Simulation summary

ordered Sc₂S₀.₅Se₀.₅Te₂ (Pm); rVV10 (remark: without LO-TO splitting); maximum zone-center phonon frequency (no LO-TO splitting): 282 cm^-1
Ag2Ge4Sb5As (Cm); r2SCAN (remark: without LO-TO splitting); maximum zone-center phonon frequency (no LO-TO splitting): 248 cm^-1
TaAs (I4₁md), uniaxial strain ∥ [001]: +1.5%, transverse dimensions constant; PBEsol (remark: without LO-TO splitting); maximum zone-center phonon frequency (no LO-TO splitting): 252 cm^-1; vs lab value: unstrained TaAs (non-centrosymmetric body-centred tetragonal, I41md): highest zone-centre phonon 260.9 cm⁻¹ (single crystal, 300 K, polarized Raman scattering)
Fe6SnSi (P4/mmm); HISS (remark: doubtful: the run may have ended in a false, metastable or unconverged electronic or spin state; without LO-TO splitting); maximum zone-center phonon frequency (no LO-TO splitting): 457 cm^-1
CoSn (P21/m); PET-OMat-S (machine-learned potential) (remark: without LO-TO splitting); maximum zone-center phonon frequency (no LO-TO splitting): 260 cm^-1
Ti₄NiCu₃ (P4mm); SevenNet-0 (machine-learned potential) (remark: without LO-TO splitting); maximum zone-center phonon frequency (no LO-TO splitting): 249 cm^-1
ordered SnS₀.₂₅Se₁.₇₅ (P3m1); rVV10 (remark: without LO-TO splitting); maximum zone-center phonon frequency (no LO-TO splitting): 279 cm^-1
SiF4 (I-43m), at 6 GPa; PET-MAD-S 1.6+D3(BJ) (machine-learned potential) (remark: without LO-TO splitting); maximum zone-center phonon frequency (no LO-TO splitting): 978 cm^-1
Ta₂Ga (P6₃/mmc); PET-OMat-S (machine-learned potential) (remark: without LO-TO splitting); maximum zone-center phonon frequency (no LO-TO splitting): 223 cm^-1
N (P6₃/mmc), 1 GPa; HSE06+D3 (remark: without LO-TO splitting); maximum zone-center phonon frequency (no LO-TO splitting): 2562 cm^-1; vs lab value: N2 (Pa-3) at ambient pressure: highest zone-centre phonon 2328 cm⁻¹ (Raman)
MoPt3 (Pmmn), +0.8% biaxial strain in the (100) plane; PET-OMat-S (machine-learned potential) (remark: without LO-TO splitting); maximum zone-center phonon frequency (no LO-TO splitting): 187 cm^-1
CaMgTe₂ (R-3m); LDA (remark: without LO-TO splitting); maximum zone-center phonon frequency (no LO-TO splitting): 252 cm^-1
SrCaNI (P-3m1); PET-MAD-S 1.6 (machine-learned potential) (remark: without LO-TO splitting); maximum zone-center phonon frequency (no LO-TO splitting): 450 cm^-1
AgAlTe₂ (Pmn2₁), -1.6% isotropic strain within the (100) plane; r2SCAN (remark: without LO-TO splitting); maximum zone-center phonon frequency (no LO-TO splitting): 364 cm^-1
PbSn₃Te₃Se (Amm2); PBEsol (remark: without LO-TO splitting); maximum zone-center phonon frequency (no LO-TO splitting): 127 cm^-1
LaPtZn (P-6m2); PBEsol (remark: without LO-TO splitting); maximum zone-center phonon frequency (no LO-TO splitting): 201 cm^-1
CsNaCdTe2 (I-4m2); PET-OMAD-S (machine-learned potential) (remark: without LO-TO splitting); maximum zone-center phonon frequency (no LO-TO splitting): 208 cm^-1
In₃Zn (Pm-3m); PET-OMAD-S (machine-learned potential) (remark: without LO-TO splitting); maximum zone-center phonon frequency (no LO-TO splitting): 128 cm^-1
In4Ga3Sb7 (R3m); PBEsol (remark: without LO-TO splitting); maximum zone-center phonon frequency (no LO-TO splitting): 207 cm^-1
InGa₂BAs₄ (R3m), -0.8% isotropic strain within the (0001) plane; PBEsol (remark: without LO-TO splitting); maximum zone-center phonon frequency (no LO-TO splitting): 614 cm^-1
Sr₂AgAl (Fm-3m); PBEsol (remark: without LO-TO splitting); maximum zone-center phonon frequency (no LO-TO splitting): 172 cm^-1
In₄Ga₂P₃Bi₃ (Pmm2); PBEsol (remark: without LO-TO splitting); maximum zone-center phonon frequency (no LO-TO splitting): 305 cm^-1
SrRhGa (P4/nmm), -0.75% isotropic strain within the (001) plane; MACE-MPA-0 (machine-learned potential) (remark: without LO-TO splitting); maximum zone-center phonon frequency (no LO-TO splitting): 211 cm^-1
Ca₂Al₂Se₅ (P-3m1); LDA (remark: without LO-TO splitting); maximum zone-center phonon frequency (no LO-TO splitting): 467 cm^-1